Computed values

HfO6Sr2Ti in No. 25, biaxial ε_∥ = +3%, (010) plane; DFT-r2SCAN (remark: doubtful); hole mass (harmonic mean over directions): 1.424 m_e; energy relative to the unstrained cell: 20.30 meV/atom
As2EuPt2 in No. 129; PBE+U; formation energy: -0.8 eV/atom
δ-AuSn, under biaxial strain of +3% in the (10-10) plane, other dimensions fixed; DFT-r2SCAN; density of states within about 0.2 eV of the Fermi level: 0.328 states/eV per atom; mean Fermi velocity: 11.59 10⁵ m/s; mean in-plane stress, positive in tension: 4.699 GPa
HfO6Ti2 in No. 5; DFT (LDA); computed smallest direct gap: 3.753 eV
indium monosulfide (InS), 2D slab, +2.4% uniaxial strain along the shortest lattice vector, other dimensions fixed; PBE+D3(BJ)+SOC; computed smallest direct gap: 1.807 eV
magnesia (MgO) in No. 225; PBEsol+D3(BJ); computed band gap: 4.9 eV [experiment: band gap 7.77 eV (reflectance)]
HfO2 in P42/nmc; DFT-PBE; computed band gap: 4.7 eV [experiment: HfO2 (phase not stated): band gap 5.8 eV (approximate value)]
CdS3Zn2 in No. 156, ε_[1-100] = -1.2%, uniaxial; Stillinger-Weber (force field); energy relative to the unstrained cell: 0.969 meV/atom; uniaxial stress, positive in tension: -1.189 GPa